Calculated properties

Formula & Space group & Case & Functional & Calculated energy gap [eV] & measured \\
\hline
SrMn2As2 & P-3m1 & - & revPBE+D3 & 0.00 & - \\
trigonal Mg$_{3}$Sb$_{2}$ & - & - & PBE0 & 1.17 & band gap 0.82 eV (0 K) \\
antifluorite Na$_{2}$Se & - & - & r2SCAN0 & 3.99 & - \\
Bi7O5F11 & C2 & on the r2SCAN structure & LC-ωPBE & 10.39 & band gap 4.05 eV (UV-vis diffuse reflectance) \\